Calculated properties

[DFT-PBEsol] ZrWN2 (space group P-6m2): cell length a = 3.640 angstrom, unit-cell parameter c = 4.381 angstrom
[DFT-PBEsol] rock-salt NaF (space group Fm-3m), Ba substituting for Na, 1 in 16: cell length a = 4.792 angstrom, average nearest-neighbor distance at the 6-coordinate dopant site = 2.525 angstrom, per-atom volume change ΔV/V0 = 10.68 %
[DFT-PBE] ZrTiGe2 (space group Amm2): cell length a = 7.550 angstrom, lattice parameter b = 3.866 angstrom, unit-cell parameter c = 4.902 angstrom, density = 6.600 g/cm^3, average nearest-neighbour interatomic distance = 2.670 angstrom, shortest interatomic distance d_min = 2.634 angstrom
[DFT-PBE] CuAlCr4S8 (space group F-43m): cell length a = 9.969 angstrom [experimental value: a = 9.941 Å (300 K, synchrotron powder XRD)]
[DFT-PBE] HfO2 (space group Pbca): cell length a = 5.192 angstrom, lattice parameter b = 5.338 angstrom, unit-cell parameter c = 10.23 angstrom, density = 9.862 g/cm^3, average nearest-neighbour interatomic distance = 2.110 angstrom, shortest interatomic distance d_min = 2.068 angstrom [experimental value: a = 5.06, b = 10.017, c = 5.228 Å (diffraction, on the paper's own axes); HfO2 (tetragonal, P42/nmc): density = 10 g/cm³]
[DFT-PBE] WGe2 (space group I4/mmm): cell length a = 3.342 angstrom, unit-cell parameter c = 8.282 angstrom, density = 11.81 g/cm^3, average nearest-neighbour interatomic distance = 2.701 angstrom, mean Ge–neighbor distance (10 nearest neighbors) = 2.746 angstrom [experimental value: a = 3.32, c = 8.192 Å (β, C11b MoSi2-type, high-pressure synthesised phase), density = 12.1 g/cm³ (MoSi2 type, X-ray density, Ge-rich limit of homogeneity range, X-ray powder diffraction)]
[DFT-PBE] P2-NaCoO2, lead substituting for sodium (Pb_{Na}), 12.5% Pb: cell length a = 2.965 angstrom, unit-cell parameter c = 10.62 angstrom, average nearest-neighbor distance at the 6-coordinate dopant site = 2.455 angstrom, per-atom volume change ΔV/V0 = 4.207 %
[DFT-PBE] 413 MAX phase Ti4AlN3, arsenic substituting for nitrogen (As_{N}) (site 1 of 2), 16.7% As: cell length a = 3.015 angstrom, unit-cell parameter c = 24.99 angstrom, average nearest-neighbor distance at the 6-coordinate dopant site = 2.712 angstrom, per-atom volume change ΔV/V0 = 8.010 %
[DFT-PBEsol] LiCo2 (space group P63/mmc): cell length a = 4.671 angstrom, unit-cell parameter c = 7.543 angstrom
[DFT-r2SCAN] In3AlAs3Bi (space group Amm2), Se substituting for Bi, 1 in 4: cell length a = 4.328 angstrom, lattice parameter b = 8.696 angstrom, unit-cell parameter c = 12.30 angstrom, average nearest-neighbor distance at the 4-coordinate dopant site = 2.702 angstrom, per-atom volume change ΔV/V0 = -1.123 %
[DFT-PBEsol] ZrCuSi2 (space group P4/nmm): cell length a = 3.682 angstrom, unit-cell parameter c = 8.941 angstrom, density = 5.780 g/cm^3, average nearest-neighbour interatomic distance = 2.533 angstrom, shortest interatomic distance d_min = 2.398 angstrom
[DFT-PBEsol] In3Al2P2As3 (space group Cm): cell length a = 7.137 angstrom, lattice parameter b = 4.136 angstrom, unit-cell parameter c = 17.02 angstrom, density = 4.573 g/cm^3, average nearest-neighbour interatomic distance = 2.482 angstrom, mean In–neighbor distance (4 nearest neighbors) = 2.575 angstrom
[DFT-PBEsol] Ge2Si3 (space group Cm): cell length a = 6.777 angstrom, lattice parameter b = 3.913 angstrom, unit-cell parameter c = 16.13 angstrom
[DFT-PBEsol] Ta2O5 (space group Cmmm): cell length a = 3.845 angstrom, lattice parameter b = 13.01 angstrom, unit-cell parameter c = 3.863 angstrom, density = 7.595 g/cm^3, average nearest-neighbour interatomic distance = 1.936 angstrom, shortest interatomic distance d_min = 1.903 angstrom [experimental value: Ta2O5 (β (orthorhombic)): density = 8.18 g/cm³ (296 K)]
[r²SCAN+D3(BJ)] W2SSe2Te (space group P3m1), phosphorus substituting for selenium (P_{Se}) (site 2 of 2), 5.56% P: cell length a = 3.321 angstrom, unit-cell parameter c = 13.09 angstrom, average nearest-neighbor distance at the 3-coordinate dopant site = 2.381 angstrom, per-atom volume change ΔV/V0 = -0.367 %
[DFT-PBEsol] MgZnO2 (space group C2/m), gallium substituting for zinc (Ga_{Zn}) (site 2 of 2), 1 in 9: cell length a = 10.01 angstrom, lattice parameter b = 3.014 angstrom, unit-cell parameter c = 8.523 angstrom, average nearest-neighbor distance at the 6-coordinate dopant site = 2.057 angstrom, per-atom volume change ΔV/V0 = 1.402 %